Crystal; Space group; experiment; Functional; Shear modulus μ [GPa]; Modulus of elasticity [GPa]
MoAlB MAB phase; Cmcm; shear modulus 151.2 GPa (layered orthorhombic MoAlB, ceramic, 300 K, resonant ultrasound spectroscopy), Young's modulus 372.9 GPa (layered orthorhombic MoAlB, ceramic, 300 K, resonant ultrasound spectroscopy); DFT-r2SCAN; 155; 378